When VTaO₅ [I4mm] (at 4 GPa) is calculated with PBEsol, the V/N is 17 A^3/atom. Experiment gives VTaO5 (Pnma) at ambient pressure a volume of 16.19 Å³/atom (diffraction).
When TiPbO₂Se [P4/mmm] is calculated with PET-MAD-S 1.6 (machine-learned potential), the V/N is 16 A^3/atom.